DFT results

Cd2Zn4Se3Te3 in P3m1 by hybrid DFT (HSE06) => computed band-gap energy 0.93 eV
BaCaTiSe4 in P2_1/m by DFT-PBEsol => computed band-gap energy 1.53 eV
InAl3P4 in Amm2, (100)-plane biaxial strain: -2% by hybrid DFT (HSE06) => computed band-gap energy 2.12 eV
MnAs2O6 in P-31m by DFT (r2SCAN) (remark: doubtful) => computed band-gap energy 1.53 eV
Ba2IrCuCd4 in Amm2 by SOGGA => computed band-gap energy 0.00 eV
Nb2TaMo6 in C2/m, [100] axis strained uniaxially by -4.5% by DFT (r2SCAN) => computed band-gap energy 0.00 eV
K2Sn4SeS7 in P1, (010)-plane biaxial strain: +2% by hybrid DFT (HSE06) => computed band-gap energy 2.55 eV
BiO2 in P4_2/mnm by DFT (LDA) => computed band-gap energy 0.00 eV; vs experiment: BiO2 (monoclinic, C2/c): optical gap = 2.0 eV (powder, UV-Vis diffuse reflectance)
Ga3B5N6Sb2 in Pm, P = 2.5 GPa by BEEF-vdW => computed band-gap energy 0.00 eV
Ba2Pt2Pd2Sb3 in I-4m2 by rev-vdW-DF2 => computed band-gap energy 0.00 eV
S in C2/m, P = 4 GPa by GW (G0W0 from HSE06) => computed band-gap energy 0.85 eV; vs experiment: S (native sulfur, Fddd) at ambient pressure: band gap = 2.6 eV (approximate)
HfN in P-62m, -1.5% biaxial strain in the (0001) plane by DFT (LDA) => computed band-gap energy 0.00 eV; vs experiment: unstrained HfN (Fm-3m): band gap = 0 eV (a metal, no gap)
HfSiO4 in F-43m, [110] axis strained uniaxially by -1.2% by evGW0@r2SCAN => computed band-gap energy 7.41 eV; vs experiment: unstrained HfSiO4 (amorphous): band gap = 6.0 eV
Al2Si2O7 in Fd-3m by DFT (LDA) => computed band-gap energy 3.71 eV
Mg2Zn5O7 in Imm2, Imm2 order with 48% unlike pairs by vdW-DF => computed band-gap energy 1.53 eV
Zr3TiIn2C2 in P3m1 by WC => computed band-gap energy 0.00 eV
D03 Fe3Ge, without spin polarization by DFT-PBEsol => computed band-gap energy 0.00 eV
CdZnSe2 in P3m1, (0001)-plane biaxial strain: -3.6% by GW (G0W0 from PBE) => computed band-gap energy 1.42 eV; vs experiment: unstrained CdZnSe2 (alloy, F-43m): band gap = 2.1 eV (experimental value quoted from Adachi's 2009 compilation)
ZrRuCoGa in F-43m by AM05 => computed band-gap energy 0.00 eV
Ru2VO6 in P-42_1m by hybrid DFT (HSE06) => computed band-gap energy 0.00 eV
Na2SeO4 in Cmcm, [010] axis strained uniaxially by +0.75% by GLLB-SC => computed band-gap energy 6.87 eV
alpha-Ti in P6_3/mmc by SG4 => computed band-gap energy 0.00 eV; vs experiment: band gap = 0 eV (a metal, no gap)
Ti2V2C3 in C2/m by OFR2 => computed band-gap energy 0.00 eV
Cd2Zn2Se3Te in C2 by DFT (LDA) => computed band-gap energy 0.47 eV